triclinic ordered H2Mg0.5Cd0.5O2 (P1, no. 1) by r2SCAN+D3(BJ)-ATM -> energy of formation -1.5 eV per atom
tetragonal NaHSeO4 (I-4, no. 82) by DFT (LDA) (remark: doubtful: it includes the strain energy of another functional's geometry) -> energy of formation -1.0 eV per atom [experimental value: NaHSeO4 (phase not stated): formation enthalpy -821.4 kJ/mol (298 K)]
Li2MgHgN2 (R3m) by DFT (LDA) -> energy of formation -0.6 eV per atom
rhombohedral Al4NP3 (R3m, no. 160) by r2SCAN+D3(BJ)-ATM -> energy of formation -0.7 eV per atom
orthorhombic NbCrC2 (Pmm2, no. 25) by DFT-PBEsol -> energy of formation 0.0 eV per atom
Na2GaAlO4 (I-4) by DFT-HSE06 -> energy of formation -2.3 eV per atom
cubic ZrGe (Fm-3m, no. 225) by rSCAN -> energy of formation -0.9 eV per atom
monoclinic Al7Ru (P2/m, no. 10) by DFT-HSE06 -> energy of formation -0.2 eV per atom
HfPt2Au (I4/mmm) by DFT-PBEsol -> energy of formation -0.9 eV per atom
orthorhombic ordered Sn0.4Si0.5Ge0.1 (Imm2, no. 44) by DFT-PBEsol -> energy of formation 0.1 eV per atom
Cs2PtC2 (P-3m1) by PET-OMAD-S (machine-learned potential) -> energy of formation 0.0 eV per atom
cubic GaAuZr (F-43m, no. 216) by DFT-r2SCAN -> energy of formation -0.7 eV per atom
rhombohedral PbMgF6 (R-3, no. 148) by RPA@r2SCAN -> energy of formation -2.6 eV per atom
trigonal SnTiS2Te2 (P3m1, no. 156) by r2SCAN+D3(BJ) -> energy of formation -0.7 eV per atom
Ta3Al5 (Fmm2) by SCAN -> energy of formation -0.2 eV per atom
rhombohedral MgHg6S2Se5 (R3m, no. 160) by vdW-DF-cx -> energy of formation -0.4 eV per atom
tetragonal ordered CsZn0.5Mg0.5IBr2 (I4/mmm, no. 139) by DFT-r2SCAN -> energy of formation -1.6 eV per atom
tetragonal Ga2AgTi3 (P4/mmm, no. 123) by rev-vdW-DF2 (remark: doubtful: it includes the strain energy of another functional's geometry) -> energy of formation -0.3 eV per atom
TaTiMoS6 (P3m1) by DFT (LDA) (remark: doubtful: it includes the strain energy of another functional's geometry) -> energy of formation -1.2 eV per atom
tetragonal Ru2BaSb2 (I4/mmm, no. 139) by PET-OMat-S (machine-learned potential) -> energy of formation -0.4 eV per atom
Ag2ZnSiO4 (I-42m) by MACE-MPA-0 (machine-learned potential) -> energy of formation -1.5 eV per atom
chalcostibite CuSbS2 (Pnma) by DFT-r2SCAN -> energy of formation -0.3 eV per atom [experimental value: formation enthalpy -0.329 eV per atom (at 298 K, by electromotive force measurements)]
orthorhombic Au2Cr (Fmmm, no. 69) by DFT-r2SCAN -> energy of formation -0.1 eV per atom
Ba5P4 (Cmce) by PET-OMAD-S (machine-learned potential) -> energy of formation -1.0 eV per atom